DFT results

crystal, symmetry, expt., functional, remark, formation enthalpy [eV/atom]
trigonal WNbSe₂Te₂, P3m1, -, PBEsol, doubtful: it includes the strain energy of another functional's geometry, -0.46
monoclinic Hf₆C₅N, C2/m, -, r²SCAN, -, -1.32
trigonal PbHfCSn, P3m1, -, PET-OMat-S (machine-learned potential), doubtful: it includes the strain energy of another functional's geometry, 0.29
Cd6SSe5, Cm, -, rSCAN, doubtful: it includes the strain energy of another functional's geometry, -0.75
CsYSn2O6, I-42m, -, SevenNet-l3i5 (machine-learned potential), -, -1.88
tetragonal Sn₂GeC, P4̄m2, -, PBEsol, -, 0.63
monoclinic Co₅Al₃O₉F, Pm, -, PBE+U, -, -2.18
Bi2SbS3, P-3m1, -, PET-OMat-S (machine-learned potential), -, -0.05
monoclinic lithium tellurite (Li₂TeO₃), Cc, -, WC, doubtful: it includes the strain energy of another functional's geometry, -1.60
rhombohedral La₂CaSnO₆, R3̄, -, PBE, -, -2.84
InGaAsBi, Cm, -, WC, doubtful: it includes the strain energy of another functional's geometry, -0.06
hexagonal Mn₃CuIn₁₀, P6₃/mmc, -, PBE, -, 0.13
cubic NbLi, Pm3̄m, -, LDA, -, 0.66
orthorhombic aluminum hydride (AlH₃), Cmcm, "AlH3 (R-3c): formation enthalpy = -11 kJ/mol (298 K, polymeric solid)", PBE, -, -0.01
B2 AlRu, -, "formation enthalpy = -109 kJ/mol, or -0.5649 eV/atom (calorimetry)", PBEsol, -, -0.61
HfZr2TiO8, Pmm2, -, PBE, -, -3.24
monoclinic ZrTiSi₂, P2₁/m, -, PET-OMat-S (machine-learned potential), -, -0.83
orthorhombic Ge₂NCl, Pmn2₁, -, LDA, -, -0.36
monoclinic CoIrNi₂Ge₄, Pm, -, MACE-MPA-0 (machine-learned potential), -, -0.29
hexagonal MoReS₂Se₂, P6̄m2, -, rev-vdW-DF2, -, -0.56
rhombohedral RbKO₈Br₂, R3m, -, PBE+D3(BJ), doubtful, -0.44
tetragonal AgCuO, P4₃22, -, r²SCAN, doubtful, -0.37
monoclinic RuFe, Cm, -, MACE-MPA-0 (machine-learned potential), -, 0.14
cubic AgCuAuSn, F4̄3m, -, LDA, doubtful: it includes the strain energy of another functional's geometry, 0.05
TlAlF4, I4/mcm, -, rSCAN, doubtful: it includes the strain energy of another functional's geometry, -3.25
tetragonal TiVO₄, I4̄m2, -, revTPSS, doubtful: it includes the strain energy of another functional's geometry, -2.63
rhombohedral PtTe, R3̄m, -, PBE+D3(BJ), -, -0.32
hexagonal SbNbAs₂I₂, P6̄m2, -, PET-MAD-S 1.6 (machine-learned potential), doubtful: it includes the strain energy of another functional's geometry, -0.11
GeTe, P63/mmc, GeTe (R3m): formation enthalpy = -33.5 kJ/mol, LDA, -, 0.01
MnZn7O8, P3m1, -, PBE+U, -, -1.80
rhombohedral PbSiCSn, R3m, -, PBE, doubtful: it includes the strain energy of another functional's geometry, 0.50
tetragonal AgCuAl₄, P4/mmm, -, PET-OMAD-S (machine-learned potential), -, 0.08